compound  space group  case  theory  remark  result  experimental value
Ni<sub>2</sub>PClBr<sub>2</sub>  -  atomically thin sheet, +3% uniaxial strain in its plane, at right angles to a shortest lattice vector  RPBE  -  net magnetic moment μ 0.18 Bohr magnetons per atom  -
GaYN<sub>2</sub>  Pmc2<sub>1</sub>  -  PET-OMAD-S+D3(BJ) (machine-learned potential)  -  Voigt–Reuss–Hill shear modulus 31.45 GPa; VRH-averaged elastic modulus E 87.70 GPa; Voigt-Reuss-Hill Poisson ratio ν<sub>VRH</sub> 0.394; polycrystalline longitudinal elastic wave velocity v<sub>l</sub> 5.693 km s⁻¹; polycrystalline shear wave velocity 2.378 km s⁻¹; θ<sub>D</sub> from the mean sound velocity 332.8 K  -
CuSbF<sub>4</sub>  Cmmm  at 8 GPa  PET-MAD-S 1.6 (machine-learned potential)  -  average volume per atom 13.5 Å³ per atom  -
B2 ScRu  Pm-3m  -0.75% biaxial strain in the (001) plane  GGA-PBE  -  density ρ 7.376 g/cm3; average nearest-neighbor distance ⟨d<sub>NN</sub>⟩ 2.774 angstrom; shortest bond length from Ru to its first coordination sphere 2.774 angstrom; maximum first-shell bond length around ruthenium 2.774 angstrom; lattice strain Δd/d<sub>0</sub> of the (001) planes 0.593 %  unstrained ScRu (B2, Pm-3m): density = 7.4 g/cm³
Ta<sub>2</sub>LiRbO<sub>6</sub>  Pmm2  +2% uniaxial strain along [100]  optB88-vdW  -  energy relative to the unstrained structure 5.092 meV/atom; uniaxial stress σ (positive in tension) 6.197 GPa  -
Sn<sub>2</sub>S<sub>2</sub>SeTe  P3m1  -  r²SCAN+rVV10  -  electronic DOS in a window of about ±0.2 eV centered on the Fermi energy 0.245 states/eV per atom  -
TiZrGeSi<sub>3</sub>  C2  -  revPBE  doubtful: it includes the strain energy of another functional's geometry  E<sub>f</sub> -0.47 eV per atom  -
Ag<sub>3</sub>AsSe<sub>3</sub>  R3c  at 4.5 GPa  r²SCAN  -  length of lattice vector a 11.16 angstrom; c-axis lattice parameter 8.279 angstrom; density ρ 7.088 g/cm3; average nearest-neighbor distance ⟨d<sub>NN</sub>⟩ 2.473 angstrom; shortest bond length from Ag to its first coordination sphere 2.541 angstrom; maximum first-shell bond length around silver 2.803 angstrom  Ag3AsSe3 (R3c) at ambient pressure: a = 11.299, c = 8.759 Å (diffraction)
MgNaAs  P4/nmm  -1.5% uniaxial strain along [100], other dimensions held  HSE  -  calculated band gap E<sub>g</sub> 1.79 eV  -
GeSi<sub>2</sub>O<sub>6</sub>  C2  +2.4% uniaxial strain along [100]  PW91  -  calculated E<sub>g</sub>^dir 4.902 eV  -
AlInP<sub>2</sub>  P-4m2  -0.5% biaxial strain in the (001) plane  GGA-PBE  -  ε<sub>s</sub> 12.1  -
MoCu<sub>2</sub>Na<sub>2</sub>O<sub>6</sub>  C2  -  GGA-PBEsol  -  average volume per atom 12.2 Å³ per atom  -